Computed values

compound  symmetry  functional  remark  mean atomic volume [Å³/atom]  expt.
BaCdOS  P63mc, No. 186  r2SCAN  -  23.9  -
VSe2H  R3m  rev-vdW-DF2  -  15.0  -
Ga5NP4  Imm2, No. 44  r2SCAN  -  18.2  -
Nb3CoSb  P21/m, No. 11  PET-OMat-S (machine-learned potential)  -  18.0  -
Ta2NbWC2  P3m1  PET-OMat-S (machine-learned potential)  -  13.7  -
LiBSe2  I-42d, No. 122  rMS-RPBEl  -  18.2  -
Fe3Co4  Fmmm, No. 69  SevenNet-0 (machine-learned potential)  -  10.9  -
NaCl-type potassium hydride  -  LDA  -  20.4  volume 23.15 Å³/atom (diffraction)
YNi2Zn4  P42/mnm, No. 136  MACE-MPA-0 (machine-learned potential)  -  15.6  -
FeRh5Pt4  P4/mmm, No. 123  PET-OMat-S (machine-learned potential)  not the ground state  14.4  -
NbAlCo2  I-4m2, No. 119  MACE-MPA-0 (machine-learned potential)  -  13.2  -
Ge3SSeTe  Cm  LDA  -  22.2  -
Ga4Se3S  C2/m, No. 12  rVV10  -  24.9  -
Ca3Sc2HfAs6  C2/m  r2SCAN  -  23.1  -
K4IBrCl2F4  Amm2, No. 38  HSE06  -  25.3  -
VMo3  Immm, No. 71  r2SCAN+SOC  -  15.0  -
In3AlP3As  Amm2, No. 38  PET-OMAD-S+D3(BJ) (machine-learned potential)  -  24.0  -
ZrRh3Zn2  P-3m1, No. 164  r2SCAN  -  14.7  -
Sr2CuSi2O7  P-421m  PBEsol  -  13.8  -
RuCoGa2  Fm-3m, No. 225  r2SCAN+rVV10  -  12.5  -
Mg4RhAg3  P4/mmm  PBEsol  -  16.8  -
RuPdSb  F-43m, No. 216  PET-OMAD-S (machine-learned potential)  -  18.2  -
LiCu3  R-3m, No. 166  WC  -  11.3  -
Hf3ZrGaSi  C2, No. 5  PET-MAD-S 1.6 (machine-learned potential)  -  19.3  -
Mg2Hg4S2Te3Se  P1, No. 1  PET-OMat-S+D3(BJ) (machine-learned potential)  -  29.8  -
Ti3AgS6  R-3, No. 148  PBEsol  -  18.5  -
SrCaSCl2  P2/m, No. 10  vdW-DF-C09  -  26.7  -
NbReS4  P-1  r2SCAN+D3(BJ)  -  19.0  -
IrSnSe4  C2/m, No. 12  r2SCAN+D3(BJ)  -  23.1  -
Rb2MgCl2Br2  I4/mmm, No. 139  r2SCAN  -  30.7  -
MgHg2Se2S  P1  PET-MAD-S 1.6 (machine-learned potential)  -  27.3  -
Y2HfZrZn12  P-6m2  r2SCAN  -  16.9  -